[PET-OMat-S (machine-learned potential)] tetragonal La2ZnTiO6 (P4/mmm, No. 123) (remark: without LO-TO splitting): highest Γ-point phonon frequency = 677 cm-1
[DFT-PBEsol] GaSb (remark: without LO-TO splitting): highest Γ-point phonon frequency = 220 cm-1 [experiment: highest zone-centre phonon = 226 cm⁻¹ (by Raman scattering, on a bulk sample)]
[DFT-PBEsol] trigonal SiGe (P3m1, No. 156), +3% (0001) biaxial strain (remark: without LO-TO splitting): highest Γ-point phonon frequency = 460 cm-1 [experiment: Si0.5Ge0.5 (diamond-type random alloy, Fd-3m): highest zone-centre phonon = 490 cm⁻¹ (film, 300 K, Raman scattering)]
[PET-OMat-S (machine-learned potential)] Cd4SSeTe2 (P3m1) (remark: without LO-TO splitting): highest Γ-point phonon frequency = 251 cm-1
[DFT-PBE] hexagonal close-packed Cd (remark: without LO-TO splitting): highest Γ-point phonon frequency = 81 cm-1
[DFT-PBEsol] trigonal CdHgZn2S4 (P3m1, No. 156), +2% (10-10) biaxial strain (remark: without LO-TO splitting): highest Γ-point phonon frequency = 321 cm-1
[MACE-MPA-0 (machine-learned potential)] trigonal HgZnS2 (P3m1, No. 156), under 1 GPa (remark: without LO-TO splitting): highest Γ-point phonon frequency = 309 cm-1
[DFT-PBE] tetragonal Zn2STe (P-4m2, No. 115), -3% biaxial strain parallel to (001), zero out-of-plane strain (remark: without LO-TO splitting): highest Γ-point phonon frequency = 273 cm-1
[PET-OMat-S (machine-learned potential)] orthorhombic TaVN2 (Imm2, No. 44) (remark: without LO-TO splitting): highest Γ-point phonon frequency = 649 cm-1
[DFT-PBE] CdTe, uniaxially strained by -4.5% along [111] (remark: without LO-TO splitting): highest Γ-point phonon frequency = 137 cm-1 [experiment: unstrained CdTe (F-43m): highest zone-centre phonon = 141 cm⁻¹ (Raman scattering)]
[PET-OMat-S (machine-learned potential)] tetragonal TaWS8 (P422, No. 89) (remark: without LO-TO splitting): highest Γ-point phonon frequency = 353 cm-1
[PET-OMAD-S (machine-learned potential)] Sn2MgIn (Fm-3m) (remark: without LO-TO splitting): highest Γ-point phonon frequency = 145 cm-1
[SevenNet-0 (machine-learned potential)] rhombohedral K5AuCO (R3m, No. 160) (remark: without LO-TO splitting): highest Γ-point phonon frequency = 507 cm-1
[EAM (force field)] trigonal PdPt2 (P-3m1, No. 164) (remark: without LO-TO splitting): highest Γ-point phonon frequency = 177 cm-1
[GFN1-xTB (tight binding)] monoclinic PdNi3Si4 (Pm, No. 6) (remark: doubtful: it relaxed to a cell whose proportions differ from the given one's by over 8%; without LO-TO splitting): highest Γ-point phonon frequency = 320 cm-1
[PET-OMat-S (machine-learned potential)] tetragonal Rb3VSe4 (I-42m, No. 121) (remark: without LO-TO splitting): highest Γ-point phonon frequency = 355 cm-1
[MACE-MPA-0 (machine-learned potential)] rhombohedral Li2OsFeN6 (R-3, No. 148) (remark: without LO-TO splitting): highest Γ-point phonon frequency = 695 cm-1
[MACE-MPA-0 (machine-learned potential)] monoclinic Pt4Pd3NiSi8 (Pm, No. 6) (remark: without LO-TO splitting): highest Γ-point phonon frequency = 374 cm-1
[DFT-r2SCAN] InBr (Cmcm) (remark: without LO-TO splitting): highest Γ-point phonon frequency = 96 cm-1
[DFT-PBE] InI, two-dimensional structure, uniaxial strain of -0.5% in the sheet plane, transverse to the shortest primitive vector (remark: without LO-TO splitting): highest Γ-point phonon frequency = 101 cm-1
[PBE+D3(BJ)] 1T-HfSe2 (P-3m1), +1.6% uniaxial strain along [11-20] (remark: without LO-TO splitting): highest Γ-point phonon frequency = 216 cm-1
[PET-OMat-S (machine-learned potential)] monoclinic RbInBr4 (P2_1/c, No. 14) (remark: without LO-TO splitting): highest Γ-point phonon frequency = 217 cm-1
[RPBE] cubic perovskite KMgF3 (Pm-3m, No. 221), -1% (110) biaxial strain (remark: without LO-TO splitting): highest Γ-point phonon frequency = 407 cm-1 [experiment: unstrained KMgF3 (cubic perovskite, Pm-3m): highest zone-centre phonon = 498 cm⁻¹ (highest of three infrared-active f1u modes, infrared absorption)]
[rigid-ion Morse (force field)] rutile TiO2 (P42/mnm) (remark: without LO-TO splitting): highest Γ-point phonon frequency = 883 cm-1 [experiment: highest zone-centre phonon = 828 cm⁻¹ (300 K, polarised Raman)]